Computed values

Sm2AlCrO6 (P21/c) | r2SCAN+U (remark: 4f moments left out) | highest magnetic moment on any atom 2.40 μ_B | saturation magnetic polarisation Js 0.00 T | energy by which FM order is favored over the best competing order -1 meV per magnetic atom
BiO(NO3) (Aem2) | r2SCAN+rVV10 | mass density 6.08 g cm⁻³ | energy relative to the most stable decomposition products 43 meV per atom | cohesive energy 3.89 eV per atom [experimental value: BiO(NO3) (phase not stated): density = 4.93 g/cm³ (298 K)]
MnIr₄ (I4/m) | r2SCAN | surface energy of the most stable facet and termination 2.31 J/m2 | work function Φ for the most stable facet and termination 5.20 eV | iridium share of the lowest-energy facet viewed down the surface normal 78 %
NaHf₄Cu₂Si₄As₂Te₂Cl (I4/mmm) | r2SCAN+rVV10 | shear modulus μ 34 GPa | elastic modulus 85 GPa
La₇Sc₈ThO₂₄(010) (P1̄) | r2SCAN | surface formation energy 1.2 J/m2
TlBa₄InTa₂O₁₂(0001) (R3̄) | r2SCAN | surface formation energy 1.3 J/m2
ScAlO₃ (R3c) | HSE06 | mean atomic volume 10 Å^3/atom [experimental value: ScAlO3 (Pnma): volume = 9.30 Å³/atom (293 K, diffraction)]
Th₂Ni₂In (Cmmm) | r2SCAN | mean atomic volume 22 Å^3/atom
InAl₂Sb₃ (P4̄m2) | DD-r2SCANH with spin-orbit coupling | calculated Eg 1.4 eV
Ba₂₃Sr₆BeO₃₀ (P1) | PBE0 | calculated Eg 4.3 eV
CsSrI₃ (Cmcm) | an estimate of Ce³⁺'s light (r2SCAN+U ΔSCF and a learned potential's force constants) | estimated Stokes shift for trivalent cerium 0.11 eV | predicted full width at half maximum of each of the two Ce³⁺ emission sub-bands at 300 K 125 meV
Hg₁₀GeTcSe₄S₈ (Pc) | r2SCAN+rVV10 | calculated Eg 0.4 eV
Ge₅As₄ (P2₁/m), germanium-site indium | r2SCAN, against HSE06's band edges | EC − ED 1.81 eV | EA − EV for In 0.46 eV | trap depth of the deepest defect level, relative to the nearest band edge 0.46 eV
W2Mn4Fe8Si4Bi5 (Cmmm) | r2SCAN | highest magnetic moment on any atom 3.50 μ_B | saturation magnetic polarisation Js 1.07 T | abs(P(EF)) 37 % | energy by which FM order is favored over the best competing order 22 meV per magnetic atom
Fe₂Cr₂O₉ (C2/c) | r2SCAN+U+rVV10 | mass density 2.79 g cm⁻³ | energy relative to the most stable decomposition products 114 meV per atom
NaLaTa₂O₇ (Imma) | PBEsol | ΔEf -3.0 eV per atom
Pt₄Cu₃Ga (I4/mmm) | r2SCAN | shear modulus μ 69 GPa | elastic modulus 187 GPa
VSe₂ (Pnnm) | r2SCAN+rVV10 | highest magnetic moment on any atom 2.13 μ_B | saturation magnetic polarisation Js 0.00 T | energy by which FM order is favored over the best competing order -56 meV per magnetic atom
LaY₃Se₄ (P6₃/mmc) | r2SCAN+rVV10 | K0 82 GPa
NbS₂Br₂ (C2/m) | r2SCAN | shear modulus μ 11 GPa | elastic modulus 26 GPa
ThTe₂ (P3̄m1) | DD-RSH-CAM with spin-orbit coupling | calculated Eg 1.8 eV
Ca₂Zr₅O₁₂ (P1̄), interstitial helium atom | r2SCAN (remark: in a cell of 19 atoms) | He binding energy (one added atom) -0.97 eV | relaxation volume of one He interstitial 1.8 Å^3
Be3Ge2SiAs6 (Fdd2), interstitial H | r2SCAN+rVV10, against HSE06's band edges | EC − ED 0.71 eV | acceptor transition level relative to the valence band maximum 0.70 eV | trap depth of the deepest defect level, relative to the nearest band edge 0.70 eV | formation energy of H_i⁺ at the VBM 1.46 eV
Ni₃Ga₂GeSi₃ (Cm) | r2SCAN | mean atomic volume 14 Å^3/atom
InZr₃Te₆ (P3̄1m) | r2SCAN+rVV10 | calculated Eg 0.0 eV
WSi₂N₄ (R3m), start: r²SCAN | GW (G₀W₀@r2SCAN) | calculated Eg 3.0 eV
Ba₂LaFe₃O₈ (P4/mmm) | r2SCAN | net magnetization 0.0 Bohr magnetons per atom
CuZn₂₃Mo₇TcN₃₂ (P1) | r2SCANh | ΔEf -0.3 eV per atom
K₁₂BiNb₃O₁₆ (R3m) | r2SCAN | K0 47 GPa
ordered Mg₀.₂₅Hg₀.₂₅Cd₀.₅Se (I4̄2m) | HSE06 | calculated Eg 1.6 eV
Y₂MgSiO₆ (P2₁/c) | r2SCAN0 | calculated smallest valence-to-conduction band separation at the same k-point 8.74 eV | calculated band gap with SOC 8.63 eV | mass density 5.33 g cm⁻³ | energy relative to the most stable decomposition products 63 meV per atom
4H-SiC(112̄0) | band alignment in G0W0 (on r2SCAN's bands) | ionisation potential of the most stable crystal face from one-shot GW 6.95 eV | depth of the G0W0 quasiparticle conduction band edge below the vacuum level 3.48 eV [experimental value: SiC (4H, P63mc): electron affinity = 3.8 eV (approximate value); SiC (cubic, F-43m): ionisation energy = 7 eV (photoemission threshold)]